Computed values

trigonal ordered W0.5Mo0.5S2 in P-3m1, trigonal / r²SCAN+rVV10 / calculated least direct gap with spin-orbit coupling: 1.38 eV [measured: W0.5Mo0.5S2 (alloy, 2H, P63/mmc): smallest direct gap 1.94 eV (80 K, reflectance spectroscopy)]
orthorhombic Hf2 N4 Sr1 Zn1 in Cmcm, orthorhombic / r²SCAN / calculated least direct gap with spin-orbit coupling: 1.19 eV